Calculated properties

1. Sr<sub>2</sub>RuNbO<sub>6</sub> (strontium ruthenium niobium oxide) in P4/mmm, No. 123: DFT (r2SCAN) ΔE<sub>f</sub> -2.70 eV/atom
2. Na2TaNbO6 in P4/mmm, -3% biaxial strain in the (001) plane: PET-OMat-S (machine-learned potential) E<sub>strain</sub> 36.35 meV per atom, average in-plane stress (σ<sub>xx</sub> + σ<sub>yy</sub>)/2 (tensile > 0) -16.35 GPa
3. AlGaO3 in R3c, +1% biaxial strain in the (11-20) plane: PBE+D3 theoretical smallest valence-to-conduction band gap at the same k-point 3.517 eV; vs expt.: AlGaO3 (alloy, R-3c): band gap = 6.45 eV (film, XPS energy-loss onset)
4. TiBr2, sheet, +1.2% uniaxial strain along a shortest lattice vector: DFT-PBEsol electron affinity (EA) 4.07 eV
5. EuPrCoGa7 in P4mm: PBE+U cell length a 4.298 angstrom, c-axis lattice parameter 10.77 angstrom
6. α-TeVO4 in P21/c, +4.5% uniaxial strain along [100], other dimensions held: DFT-PBE (remark: doubtful) CBM effective mass 2.20 m_e
7. Nb2WMoS8 in Pmm2, +1% biaxial strain in the (010) plane: PBE+D3(BJ) mean atomic volume 18.3 Å3/atom
8. ScAl3O6 in P-3m1, at 8 GPa: DFT-PBE mean atomic volume 9.6 Å3/atom
9. Sc2ZrO5 in Cmc21: rigid-ion Morse (force field) bulk modulus B<sub>0</sub> 178 GPa
10. InGaPI in P4mm: rev-vdW-DF2 ΔE<sub>f</sub> -0.04 eV/atom
11. TiV2NbO8 in Pmmm: RPBE theoretical band gap 0.00 eV
12. Mg<sub>6</sub>S<sub>5</sub>Se in P3m1, No. 156: DFT-PBEsol cell length a 4.036 angstrom, c-axis lattice parameter 19.65 angstrom, mass density 2.307 g cm⁻³, average nearest-neighbor distance 2.454 angstrom
13. intermetallic TiAu<sub>3</sub>Al<sub>8</sub> in C222, No. 21: SCAN density of states within about 0.4 eV of the Fermi energy 0.365 states/eV per atom
14. Ti<sub>2</sub>MoVSi<sub>4</sub> (titanium molybdenum vanadium silicide) in Pmm2, No. 25: DFT-PBE density of states within about 0.2 eV of the Fermi energy 0.595 states/eV per atom
15. MoBaP<sub>2</sub>O<sub>8</sub> in C2/m, No. 12: PET-OMat-S (machine-learned potential) mean atomic volume 14.9 Å3/atom; vs expt.: volume = 14.06 Å³/atom (diffraction)
16. K2BaSi4 in Ima2, +1.5% biaxial strain in the (001) plane, other dimensions held: HSEsol theoretical smallest valence-to-conduction band gap at the same k-point 1.878 eV